1. TcO3 (Pm-3m): r²SCAN volume 13.0 Å³/atom
2. MgAg$_{2}$Sb (Cmcm): r²SCAN volume 20.6 Å³/atom
3. Ca2BCF3 (P4/mbm): r2SCAN+rVV10 volume 12.2 Å³/atom
4. LiAuGe (F-43m): PBE volume 18.8 Å³/atom
5. cubic perovskite RbCdF$_{3}$: r²SCAN volume 17.3 Å³/atom
6. La3Ir2C2I2 (Immm): r2SCAN+rVV10 volume 24.6 Å³/atom
7. KScTe$_{2}$ (R-3m): HSE06 volume 32.5 Å³/atom
8. V$_{2}$Ga$_{5}$ (P4/mbm): r2SCAN+rVV10 volume 15.3 Å³/atom; vs experiment: volume = 15.47 Å³/atom (diffraction)